Q: What does DFT-PBEsol give for FeCuI4 (I-4, #82) (remark: not the ground state)?
A: The cell volume per atom is 34.1 A^3/atom.

Task: estimate the vdW-DF2 result for Li3As (Pm-3n, #223).
Answer: cell volume per atom 15.4 A^3/atom
As measured, Li3As (P63/mmc) has a volume of 16.27 Å³/atom (diffraction).